DFT results

r2SCAN+U+rVV10 predicts that FeTiI4 (P-3m1) has a largest atomic moment of 3.64 μB, a magnetisation of 0.00 T and a lead of parallel spins over the best other order of -10 meV per magnetic atom. DFT (r2SCAN) predicts that ordered Sr0.5Ca0.5SiN2 (I-4, No. 82) has a density of 3.96 g/cm³ and a cohesive energy of 5.41 eV/atom. r2SCAN+rVV10 gives ordered SnSe0.5S0.5 (P21/m, No. 11) a density of 5.58 g/cm³, an energy above competing phases of 4 meV/atom and a cohesive energy of 3.67 eV/atom. Measurements on BaZn2P2 (I4/mmm) find a volume of 21.37 Å³/atom (diffraction). hybrid DFT (HSE06) gives BaZn2P2 (I4/mmm) a volume of 21.5 Å³/atom.